At the DFT-r2SCAN level, SnHfO4 in No. 13 shows a V/N of 12.0 Å³ per atom.
According to DFT-PBEsol, In6AsSb5 in No. 6 has a V/N of 33.5 Å³ per atom.
According to DFT-PBEsol, GaSc4N5 in No. 71 has a lowest optical phonon frequency at Γ (imaginary shown as negative) of 91.51 cm⁻¹.
At the DFT-HSE06 level, CsSnClI2 in Pmmm shows a theoretical direct band gap of 2.313 eV.
According to rev-vdW-DF2, Ge2SSe in No. 31 (-1% (010) biaxial strain) has a lattice constant a of 3.747 angstrom, a lattice constant b of 10.86 angstrom, a lattice parameter c of 4.311 angstrom, a density ρ of 4.854 g/cm³, a nearest-neighbor distance averaged over all atoms of 2.510 angstrom and a shortest center-to-vertex distance in the S coordination polyhedron of 2.446 angstrom.
When unstrained KNi2Se2 (I4/mmm) is measured, the volume is 20.49 Å³/atom (300 K, diffraction). According to PET-MAD-S 1.6 (machine-learned potential), KNi2Se2 in I4/mmm (+1% biaxial strain in the (001) plane) has a V/N of 20.2 Å³ per atom.
According to DFT-PBEsol, NiSe in No. 131 (+1.5% uniaxial strain parallel to [001]) (remark: without LO-TO splitting) has a highest optical phonon frequency at Γ of 316 cm⁻¹.
At the DFT-PBEsol level, Al5InAs2Sb4 in No. 156 shows a formation energy per atom of -0.18 eV atom⁻¹.
At the WC level, Ta3Hf4 in No. 44 (under 12 GPa pressure) shows an average DOS within approximately ±0.2 eV of the Fermi level of 1.178 states/eV per atom.
Measurements on PdTe2 (P-3m1) find a density of 8.29 g/cm³ (CdI2 type, polycrystal) and a = 4.037, c = 5.132 Å (merenskyite). According to PBE+D3(BJ), merenskyite (PdTe2) has a density ρ of 8.400 g/cm³, a nearest-neighbor distance averaged over all atoms of 2.710 angstrom, a lattice constant a of 4.045 angstrom, a lattice parameter c of 5.045 angstrom and an average distance from the Pd site to its 6 nearest neighbors of 2.710 angstrom.
According to PET-MAD-S 1.6 (machine-learned potential), Pb7Pt4Sb in No. 146 has a bulk modulus B of 76 GPa.
At the revTPSS level, NiCo2Pt in No. 156 (-2.4% uniaxial strain parallel to [1-100]) shows a net magnetization of 1.13 μ_B/atom.
According to DFT-r2SCAN, NbTaO5 in No. 26 has a maximum distance from Ta to its first-shell neighbors of 2.048 angstrom.
Experimentally, NaNbO3 (Pbcm) has a volume of 11.92 Å³/atom (diffraction). At the PET-MAD-S 1.6 (machine-learned potential) level, T1-phase NaNbO3 in Cmcm shows a V/N of 11.8 Å³ per atom.
At the PET-OMAD-S (machine-learned potential) level, Ti2HfN3 in No. 164 shows a bulk modulus B of 254 GPa.
At the DFT-HSE06 level, WSnSe4 in P-6m2 shows a theoretical VBM–CBM gap of 0.00 eV.
According to DFT-PBE, Nb2FeAlBa4O12 in No. 38 (+3% uniaxial strain parallel to [010]) has an average transverse strain of -0.951 %.
At the PET-OMAD-S (machine-learned potential) level, BaSrGa10 in P6/mmm (remark: without LO-TO splitting) shows a highest optical phonon frequency at Γ of 207 cm⁻¹.
At the PBE+D3(BJ) level, CrVS4 in P2/m shows an average DOS within approximately ±0.2 eV of the Fermi level of 0.555 states/eV per atom, a spin polarization P close to the Fermi level of -8.54 % and a largest local magnetic moment (spin contribution) of 1.936 μ_B.
Experimentally, BiNaS2 (alloy, Fm-3m) has a band gap of 1.4 eV (nanostructure, optical absorption). According to PBE0, BiNaS2 in No. 166 has a theoretical direct band gap of 2.946 eV.
Measurements on ZnS (P63mc) find a shear modulus of 33.3 GPa (single crystal), a Young's modulus of 87.3 GPa (single crystal), a C11 of 124 GPa (single crystal, ultrasonic), a C12 of 59 GPa (single crystal, ultrasonic) and a C13 of 46 GPa (single crystal, ultrasonic). At the DFT-PBEsol level, wurtzite ZnS in No. 186 shows a VRH shear modulus G of 32.40 GPa, a modulus of elasticity (Hill average) of 84.52 GPa, an elastic stiffness constant C11 of 114.0 GPa, an elastic stiffness constant C12 of 51.46 GPa and an elastic stiffness constant C13 of 44.63 GPa.
At the PET-OMat-S (machine-learned potential) level, HfSi5C6 in No. 156 shows a lowest optical phonon frequency at Γ (imaginary shown as negative) of -60.29 cm⁻¹.
According to DFT-r2SCAN, NiCo2Rh in No. 25 has a net magnetization of 1.37 μ_B/atom.
At the DFT-PBEsol level, GeHf2O6 in No. 21 (+1% (100) biaxial strain) shows a V/N of 21.9 Å³ per atom.